MACE-MPA-0+D3(BJ) (machine-learned potential) predicts that orthorhombic tridymite (SiO2) in C2221 has a volume per atom of 15 Å³ per atom. Measurements on SiO2 (C2221) find a volume of 15.08 Å³/atom (diffraction). PET-MAD-S 1.6 (machine-learned potential) gives trigonal HgZnSeTe in P3m1 a volume per atom of 29 Å³ per atom.